Computed values

GaIn₂NAs₂ [P3m1], neutral indium antisite on the gallium site (In_Ga), pure-element reservoirs, 24-atom supercell by GGA-PBEsol => formation energy 0.79 eV
GeSSe [P3m1], 2D slab, 2-layer stack by HSE06+D3(BJ) (remark: doubtful: the step to a band edge, which was taken from another method's bands, may not hold here) => calculated direct gap E_g,dir 1.186 eV
YBe₂N₂Br [P-6m2], tellurium at the bromine position (Te_Br), site fraction 1/4 by GGA-PBEsol (remark: doubtful: it includes the strain energy of another functional's geometry) => energy of substitution 0.87 eV
Janus SnSSe [P3m1], 2D slab, 3-layer stack by PBE+D3 => calculated E_g 0.58 eV; vs experiment: SnSSe (alloy, P-3m1): band gap 1.59 eV (nanostructure, diffuse reflectance)
W₂TaSi₆ [C2/m], scandium at the tantalum position (Sc_Ta), site fraction 1/5 by r²SCAN => unit-cell edge length a 8.557 Å, length of lattice vector b 3.231 Å, c 9.733 Å, average bond length at the dopant site (10 nearest neighbors) 2.697 Å, ΔV_atom/V_atom 0.701 %
Ga₂CuInO₄ [P-6m2], phosphorus at the oxygen position (P_O) (next to 1 Cu and 3 Ga), site fraction 1/16 by r²SCAN => net μ_spin per cell 1 μ_B, highest spin magnetic moment among all atomic sites 0.248 μ_B
GaAlAsSb [R3m], (11-20) surface, 8.4 Å film by HSE06@PBE => E_vac − E_CBM 3.76 eV
Ni₃CoSi₈ [Pmmm], neutral cobalt interstitial (Coᵢ), pure-element reservoirs, 24-atom supercell by LDA (remark: doubtful: it includes the strain energy of another functional's geometry) => formation energy -0.16 eV